Computed values

With r²SCAN, we obtain for trigonal Ca-Mg-Bi compound CaMg₂Bi₂ (space group #164) (+1% equibiaxial strain in (0001)) a lowest optical phonon frequency at Γ (imaginary shown as negative) of 57.85 cm^-1. With r²SCAN, we obtain for trigonal ordered Ga₀.₅Al₀.₅N (space group #156) (-1% equibiaxial strain in (0001)) an electron effective mass of 0.25 m_0. Calculations on trigonal SrV₂As₂ (strontium vanadium arsenide) (space group #164) (in the unit cell of SrMn₂As₂) with GGA-PBE yield a density of states within about 0.2 eV of the Fermi energy of 0.650 states/eV per atom and a largest atomic spin magnetic moment of 1.680 μ_B. With r²SCAN, we obtain for pyrite-type RuS₂ (space group #205) (at 6 GPa) a mean atomic volume of 14.4 Å^3/atom. Experiment gives RuS2 (Pa-3) at ambient pressure a volume of 14.72 Å³/atom (diffraction). Calculations on monoclinic TiWO₅ (titanium tungsten oxide) (space group #6) with r²SCAN yield a ΔH_f of -2.65 eV atom⁻¹. With MACE-MPA-0 (machine-learned potential), we obtain for LiPtGa2 (space group Fm-3m) a ΔH_f of -0.63 eV atom⁻¹. With GGA-PBE, we obtain for Sr2ZrTiO6 (space group P4/mmm) (at 1.5 GPa) a theoretical band gap of 2.34 eV. With GGA-PBE, we obtain for tetragonal ordered Ga₀.₄Al₀.₆As (space group #119) (at 6 GPa) (remark: doubtful) an electron effective mass of 0.34 m_0. With GGA-PBE, we obtain for CdZnSSe (space group Pmm2) (+1.6% biaxial strain in the (001) plane, other dimensions held) a directional harmonic mean hole mass ⟨1/m_h*⟩⁻¹ of 0.227 m_0, a strain energy E_s of 3.874 meV atom⁻¹ and a mean in-plane stress σ_∥ (positive = tensile) of 1.760 GPa. Calculations on zinc blende ZnO with PBEsol+U yield a VRH shear modulus G of 51.70 GPa, a Hill-averaged Young's modulus of 139.3 GPa, a C11 of 184.7 GPa, a C12 of 135.6 GPa and a C44 of 84.63 GPa. In experiments on ZnO (P63mc), the Young's modulus is 119 GPa (ceramic, 298 K, 0.5% porosity). In experiments on ZnO (zincite, P63mc), the shear modulus is 44.2 GPa (polycrystal, 298 K, 99% dense, ultrasonic interferometry). Calculations on cubic Y-Cd compound YCd₃ (space group #225) (at 2 GPa) with DFT-LDA yield a mean atomic volume of 20.4 Å^3/atom. Experimentally, YCd3 (Fm-3m) at ambient pressure has a volume of 25.45 Å³/atom (diffraction). Calculations on hexagonal ordered In₀.₅Ga₀.₅S (space group #186) (-1.5% equibiaxial strain in (0001)) with r2SCAN+D3(BJ) yield a cell parameter a of 3.656 Å, a unit cell dimension c of 16.13 Å, a density of 4.423 g/cm3, an average nearest-neighbor distance of 2.413 Å, a shortest S nearest-neighbour distance of 2.349 Å and a longest S–X distance (X = first-shell neighbor) of 2.477 Å.